Simulation summary

| Compound | Symmetry | Functional | Result | measured |
|---|---|---|---|---|
| lithium iridium oxide LiIrO$_2$ | R-3m, no. 166 | r2SCAN | V/N 9.8 Å^3/atom | - |
| Th$_2$Sr$_2$GeSe$_3$ | I4/mmm, no. 139 | r2SCAN | shear modulus 41 GPa; Young's modulus 103 GPa | - |
| (010)-oriented SnSi$_2$O$_5$ surface | Pnna, no. 52 | r2SCAN | surface formation energy 0.25 J/m^2 | - |
| LiMg2InTe4 | Pmn21 | r²SCAN+rVV10 | bulk modulus 32 GPa | - |
| strontium cerium oxide SrCe$_2$O$_4$ | Fd-3m, no. 227 | HSE06 | calculated minimum direct energy gap 2.47 eV; calculated band gap including spin-orbit coupling 2.44 eV | - |
| scandium aluminum arsenide ScAl$_{13}$As$_{14}$ | R3, no. 146 | RPBE | DFT-RPBE adsorption energy E$_{ads}$ of H 0.71 eV | - |
| calcium mercury cadmium fluoride CaHgCdF$_6$ | P-6, no. 174 | r²SCAN+rVV10 | V/N 12.0 Å^3/atom | - |
| B1 MnO | - | r2SCAN | maximum local magnetic moment 4.18 μB; saturation magnetisation μ_0M_s 0.00 T; FM stabilisation energy against the most favourable competing order -117 meV per magnetic atom | ordered moment 4.8 μB (for Mn) |
| lead hafnium oxide Pb$_3$HfO$_8$ | P2, no. 3 | G0W0 from r²SCAN | calculated G₀W₀ quasiparticle band gap 1.81 eV | - |
| yttrium tantalum carbide YTa$_4$C$_5$ | I4/m, no. 87 | r2SCAN | formation energy per atom -0.62 eV atom⁻¹ | - |
| SnOF$_2$ | Pnma, no. 62 | r²SCAN+rVV10 | shear modulus 22 GPa; Young's modulus 54 GPa | - |
| monoclinic GaAlO3 | C2/m | r²SCAN+rVV10 | calculated E$_g$ 4.00 eV | GaAlO3 (alloy, R-3c): band gap 6.45 eV (film, XPS energy-loss onset) |
| (0001)-oriented Hf$_2$N$_2$Te surface | P-3m1, no. 164 | PBEsol | surface formation energy 0.76 J/m^2 | - |
| lithium protactinium oxide LiPaO$_3$ | Cmcm, no. 63 | r²SCAN+rVV10 | formation energy per atom -3.45 eV atom⁻¹ | - |
| rubidium sodium iron fluoride Rb$_2$NaFeF$_6$ | Fm-3m, no. 225 | r²SCAN+U | calculated minimum direct energy gap 3.96 eV | - |
| ZnCuNiLiSb$_2$ | P4/nmm, no. 129 | r²SCAN+rVV10 | net magnetization 0.00 μB per atom | - |